DFT results

Calculations on LaScO3 (P3m1) (at 4 GPa) with PBEsol (remark: doubtful) yield a hole effective mass (harmonic mean over directions) of 2.101 m_e.
In the lab, MnB2 (P6/mmm) shows a = 3.009, c = 3.039 Å and a density of 5.34 g/cm³ (hexagonal, theoretical density from lattice). With PBEsol, we obtain for hexagonal manganese diboride (P6/mmm, #191) an a-axis lattice constant of 2.988 angstrom, a lattice parameter c of 2.885 angstrom, a calculated density of 5.700 g/cm³, a mean nearest-neighbour (NN) spacing of 1.899 angstrom, a shortest Mn nearest-neighbour distance of 2.249 angstrom and a maximum first-shell bond length around manganese of 2.249 angstrom.
With MACE-MPA-0 (machine-learned potential), we obtain for Fe2CoPd (Pmmm) a mean atomic volume of 12.8 Å³ per atom.
With PBEsol, we obtain for orthorhombic titanium monosilicide (Cmmm, #65) (uniaxial strain ∥ [001]: -1.2%) a maximum first-shell bond length around silicon of 2.794 angstrom and an avg. transverse strain εT of 0.456 %.
In experiments on WS2 (R3m), the volume is 17.74 Å³/atom (diffraction). Calculations on WS2 (P42/mnm) with PET-OMAD-S (machine-learned potential) yield a mean atomic volume of 18.0 Å³ per atom.
With PBE, we obtain for trigonal HfRu2N3 (P-3m1, #164) a calculated density of 11.33 g/cm³, a mean nearest-neighbour (NN) spacing of 2.163 angstrom, an a-axis lattice constant of 3.264 angstrom, a lattice parameter c of 6.713 angstrom and a mean bond length between the Ru site and its 6 nearest neighbours of 2.165 angstrom.
With PBE, we obtain for orthorhombic Co3Ni5B4 (Amm2, #38) (at a pressure of 8 GPa) a total magnetic moment per atom of 0.13 μB/atom.
With r²SCAN, we obtain for an atomically thin sheet of titanium diselenide (remark: without LO-TO splitting) a highest optical phonon frequency at Γ of 309 cm^-1.
Calculations on triclinic AgSiF6 (P-1, #2) with PW91 yield a calculated VBM–CBM gap of 0.00 eV.
With GFN1-xTB (tight binding), we obtain for HfGeSi4N8 (R3m) (-1% biaxial strain in the (10-10) plane) an electron effective mass of 1.98 m_e.
Calculations on trigonal Cd6SSe5 (P3m1, #156) (+3.38% [0001]/[11-20] shear strain) with GLLB-SC yield a calculated VBM–CBM gap of 1.39 eV.
In the lab, InGa3N4 (alloy, P63mc) shows a band gap of 2.55 eV (film, 105 nm, 295 K, optical transmission). Calculations on tetragonal InGa3N4 (P-4m2, #115) with WC yield a calculated direct band gap of 0.793 eV.
With PW91, we obtain for tetragonal LaFe2P2 (I4/mmm, #139) an average DOS within approximately ±0.2 eV of the Fermi level of 0.698 states/eV per atom.
Calculations on trigonal NbW3S2Se6 (P3m1, #156) ((0001) plane strained biaxially by +3.6%, remaining dimensions unchanged) with vdW-DF yield an average DOS within approximately ±0.4 eV of the Fermi level of 0.231 states/eV per atom.
Calculations on hexagonal niobium nitride (P63mc, #186) with revTPSS yield an average DOS within approximately ±0.2 eV of the Fermi level of 0.279 states/eV per atom and an average vF of 2.924 10⁵ m/s.
With PBE, we obtain for trigonal Cu4InGa3O8 (P-3m1, #164) a calculated VBM–CBM gap of 0.45 eV.
With LDA, we obtain for Y2In3N5 (Immm) (remark: doubtful: it includes the strain energy of another functional's geometry) a ΔHf of -0.83 eV/atom.
Calculations on monoclinic YScSi2O7 (C2/m, #12) (ordered C2 structure with 67% unlike-atom pairs) with PBE (remark: doubtful) yield a hole effective mass (harmonic mean over directions) of 2.395 m_e.
With PBEsol, we obtain for ZrHfO4 (P-4m2) (+2% biaxial strain in the (001) plane, other dimensions held) a mean nearest-neighbour (NN) spacing of 2.084 angstrom, a shortest O nearest-neighbour distance of 2.078 angstrom and a maximum first-shell bond length around oxygen of 2.089 angstrom.
Calculations on orthorhombic Sc6InAlN8 (Pmmm, #47) (uniaxial strain ∥ [100]: +0.75%) with PET-OMat-S+D3(BJ) (machine-learned potential) yield an elastic strain energy of 0.701 meV atom⁻¹ and a uniaxial stress σ (positive in tension) of 2.727 GPa.
Calculations on orthorhombic GaAlB2Sb4 (Pmm2, #25) with r²SCAN yield an average DOS within approximately ±0.2 eV of the Fermi level of 0.272 states/eV per atom.
In the lab, Cs3Sb (cubic) at ambient pressure shows a density of 4.4 g/cm³. With LDA, we obtain for cubic cesium antimonide (Fm-3m, #225) (at a pressure of 2 GPa) an a-axis lattice constant of 8.493 angstrom, a calculated density of 5.643 g/cm³, a mean nearest-neighbour (NN) spacing of 3.678 angstrom and a mean bond length between the Cs site and its 8 nearest neighbours of 3.678 angstrom.
Calculations on rhombohedral MnZnC2O6 (R-3, #148) with PBEsol yield an elastic constant C44 of 42.43 GPa, a maximum local spin moment of 4.488 Bohr magnetons, a Poisson's ratio (Hill) of 0.318, a polycrystalline longitudinal sound velocity of 6.751 km s⁻¹, a vt (polycrystal) of 3.487 km s⁻¹ and a Debye temperature from elastic constants of 544.8 K.
With PBEsol, we obtain for tetragonal Li2BiNbSe6 (P4/m, #83) a calculated VBM–CBM gap of 0.00 eV.